Computed values

## La2ZrPd9 (P4/mmm), neutral La vacancy, 24-atom cell, from the pure elements
vdW-DF-cx results
remark: doubtful: it includes the strain energy of another functional's geometry
defect formation energy: 5.6 eV

## ordered Mg0.5Cd0.5S, (010) film, ~13 Å thick
HISS results
calculated lowest direct bandgap: 2.778 eV

## Ag2TeS2Se (Cmc21)
PET-OMAD-S (machine-learned potential) results
G_VRH: 5.96 GPa
E_Hill: 17.04 GPa
ν_H: 0.431
speed of sound (longitudinal, polycrystalline): 3.055 km/s
shear sound speed (polycrystalline): 1.066 km/s
Debye temperature from elastic constants: 122.3 K

## Cu2HgSiS3Se (Cm), (010) surface, 11.6 Å film
HSE06 results
mean nearest-neighbour (NN) spacing: 2.234 angstrom
height difference between the highest and lowest nuclei in the film: 11.59 angstrom
shortest nearest-neighbor distance: 2.060 angstrom

## (010) SnPbS2 surface (Pmmn, #59), 8.8 Å thick layer
HSE06 results
calculated energy band gap: 0.9 eV
observed: bulk SnPbS2 (Pnma): optical gap = 1.05 eV

## Pt3Ag (I4/mmm)
optB88-vdW results
electronic DOS in a window of about ±0.4 eV centered on the Fermi energy: 1.098 states/eV per atom

## (11-20) CuPd6Ba2P surface (R-3m, #166), 6.8 Å thick layer
r2SCAN results
workfunction: 3.3 eV

## Ba7Al13 (P-3m1), Hg substituting for Al (11-fold site), 1 in 26
r2SCAN results
a-axis length: 6.058 angstrom
cell parameter along the c axis: 17.27 angstrom
average distance from the impurity site to the 11 nearest atoms: 3.262 angstrom
relative change in mean atomic volume: 0.372 %

## Ir5ZrP (P4/mmm, #123), Hf substitutional on Zr (Hf_{Zr}), on 1 of 4 sublattice sites
r2SCAN results
electronic DOS in a window of about ±0.4 eV centered on the Fermi energy: 0.524 states/eV per atom

## (010) Ni5Ge surface (Cmmm, #65), 15.5 Å thick layer
r2SCAN results
remark: doubtful: it includes the strain energy of another functional's geometry
γ_surf: 2.6 J m⁻²

## SrRaBr4 (R-3m, #166), Y substitutional on Sr (Y_{Sr}), on 1 of 4 sublattice sites
PBE0 results
calculated largest spacing between adjacent energy levels near the Fermi level: 4.139 eV
total spin moment m_s of the cell: 1 μB
maximum atom-resolved spin moment: 0.650 μB

## CuY3O6 (P-1, #2), Sc substitutional on Y (Sc_{Y}) (6-fold site), on 1 of 9 sublattice sites
PBEsol results
energy of substitution: 0.2 eV

## SnNi5 (R32, #155), Co substitutional on Ni (Co_{Ni}) (next to 9 Ni and 3 Sn), on 1 of 20 sublattice sites
PBEsol results
a-axis length: 4.418 angstrom
cell parameter along the c axis: 12.54 angstrom
average distance from the impurity site to the 12 nearest atoms: 2.545 angstrom
relative change in mean atomic volume: 0.148 %

## ordered Mg0.5Zn0.5Se (P3m1, #156), P substitutional on Se (P_{Se}) (next to 1 Mg and 3 Zn), on 1 of 18 sublattice sites
PBEsol results
calculated largest spacing between adjacent energy levels near the Fermi level: 1.536 eV
calculated occupied-unoccupied gap: 0.000 eV

## B2 VRu (Pm-3m), Sc substituting for V, 1 in 16
PBEsol results
energy of substitution: -0.8 eV

## Pb2AlZr5 (C2/c, #15), Ge substitutional on Al (Ge_{Al}), on 1 of 4 sublattice sites
r²SCAN+SOC results
electronic DOS in a window of about ±0.4 eV centered on the Fermi energy: 0.850 states/eV per atom

## (100) CdSbP surface (C2, #5), 6.6 Å thick layer
HISS results
E_vac − E_CBM: 4.3 eV

## Ir2Ti2Ca (I4/mmm, #139), neutral Ca vacancy (V_{Ca}), 25-atom supercell, elemental reference states
PBEsol results
defect formation energy: 3.6 eV

## Bi2Sr4Sb (I-42d, #122), Sn substitutional on Sb (Sn_{Sb}), on 1 of 4 sublattice sites
r2SCAN results
energy of substitution: 1.4 eV

## YNiZnSi2 (I-4m2), (100) surface, 3.9 Å film
PBEsol results
workfunction: 3.9 eV

## AlZnIr2 (P4/mmm, #123)
r²SCAN+D3(BJ)-ATM results
electronic DOS in a window of about ±0.4 eV centered on the Fermi energy: 0.266 states/eV per atom

## (10-10) Bi2Y3S surface (P-3m1, #164), 14.6 Å thick layer
r2SCAN results
workfunction: 3.3 eV

## body-centered cubic tantalum metal, substitutional Cr dopant (Cr_{Ta}), on 1 of 32 sublattice sites
r2SCAN results
a-axis length: 3.293 angstrom
average distance from the impurity site to the 8 nearest atoms: 2.757 angstrom
relative change in mean atomic volume: -1.104 %

## MoNb4Ta4, (110) film, around 14 Å in thickness, indices relative to the ordered structure's axes
PBEsol results
a-axis length: 3.244 angstrom
lattice parameter b: 13.85 angstrom
mean nearest-neighbour (NN) spacing: 2.755 angstrom
thickness excluding van der Waals radii: 11.44 angstrom

## PdSrP (P213, #198), Co substitutional on Pd (Co_{Pd}), on 1 of 8 sublattice sites
PBEsol results
energy of substitution: 0.7 eV

## NiFe (I41/amd), (110) surface, 9.9 Å film
PBEsol+DMFT results
max. long-lived d moment (PM state): 2.747 μB
instantaneous d-shell moment (maximum over sites): 2.884 μB

## GaAgPt2 (P4/mmm, #123)
r2SCAN results
electronic DOS in a window of about ±0.4 eV centered on the Fermi energy: 0.244 states/eV per atom

## CuZn2GaS4 (I-42m)
r2SCAN results
a-axis length: 5.358 angstrom
cell parameter along the c axis: 10.63 angstrom
observed: a = 5.363, c = 10.587 Å (299 K, diffraction)

## CuInSnTe3Se (P1)
r2SCAN results
ΔE_f: -0.3 eV per atom

## NaSO4 (P-1), (001) surface, 11.5 Å film
r2SCAN results
ionisation energy: 7.7 eV

## Pb4S2SeTe (Pm, #6), Sb substitutional on S (Sb_{S}) (site 1 of 2), on 1 of 8 sublattice sites
rVV10 results
calculated largest spacing between adjacent energy levels near the Fermi level: 0.320 eV
calculated occupied-unoccupied gap: 0.000 eV

## BaMg6Zn4 (P-6m2)
HSEsol results
calculated energy band gap: 0.0 eV